DFT results

Crystal; Symmetry; lab value; Method; Result
Li2HgS2; P-4m2, no. 115; -; HSEsol; "calculated least direct gap 1.96 eV; density 4.85 g/cm³; energy above competing phases 33 meV/atom"
Y2BeO4; P21/c; -; DFT-HSE06; calculated least direct gap 6.18 eV
MgZn3S4; P-43m, no. 215; Zn0.75Mg0.25S (alloy, P63mc): band gap = 3.95 eV (film, 300 K, optical transmission); DFT-HSE06; calculated least direct gap 3.57 eV
InVTe3; P21/m; -; HSE06+D3; "calculated least direct gap 0.96 eV; density 6.55 g/cm³"
Sr3AgOsO6; R-3c, no. 167; -; DFT-HSE06; calculated least direct gap 2.61 eV
BiCuTiO4; Pca21; -; r2SCAN+rVV10; calculated least direct gap 2.04 eV
lithium hexahydridoplatinate(IV); Fm-3m, no. 225; -; DFT-HSE06; calculated least direct gap 5.64 eV
LiCaP; P6_3/mmc, no. 194; -; DFT-r2SCAN; calculated least direct gap 1.94 eV
indium manganite; P6_3cm, no. 185; -; DFT-HSE06; calculated least direct gap 2.49 eV
SiP2O7; C2/c; -; DFT-HSE06; calculated least direct gap 8.04 eV
ScNbO3; P1, no. 1; -; DFT-r2SCAN; calculated least direct gap 1.71 eV
AlReO4; C2/m, no. 12; -; DFT-HSE06; "calculated least direct gap 0.85 eV; density 7.92 g/cm³; energy above competing phases 6 meV/atom"
BaYO(BO3); P-62m, no. 189; -; DFT-r2SCAN; calculated least direct gap 3.68 eV
CaScVO4; Pnma, no. 62; -; DFT-HSE06; calculated least direct gap 3.04 eV
Pb2ZrO5; P2_1/m, no. 11; -; r2SCAN+rVV10; calculated least direct gap 1.52 eV
Al2SiO5; Pbam, no. 55; Al2SiO5 (Pnma): band gap = 9.1 eV (single crystal, XPS valence edge plus core-level electron energy loss onset); DFT-HSE06; calculated least direct gap 6.79 eV
PdHf2O6; Pnma, no. 62; -; DFT-r2SCAN; calculated least direct gap 2.26 eV
wurtzite-derived cadmium germanium nitride; -; -; DFT-HSE06; calculated least direct gap 2.26 eV
silicon sesquitelluride; P6_122, no. 178; "Si2Te3 (P-31c): band gap = 2.2 eV; Si2Te3 (hexagonal, P-31c): band gap = 1.89 eV"; DFT-HSE06; "calculated least direct gap 2.27 eV; calculated band gap with spin-orbit coupling 2.12 eV"
Cu2GaAlS4; I-4, no. 82; -; DFT-HSE06; calculated least direct gap 2.61 eV
CsCuFe2Se4; Ccc2, no. 37; -; DFT-HSE06; "calculated least direct gap 2.08 eV; calculated band gap with spin-orbit coupling 1.96 eV"
In3Te4Br; C2, no. 5; -; DFT-HSE06; calculated least direct gap 1.60 eV
spinel Lu2MgSe4; -; -; DFT-r2SCAN; calculated least direct gap 1.89 eV
BaMn2BiAs; I4mm, no. 107; -; DFT-HSE06; calculated least direct gap 0.83 eV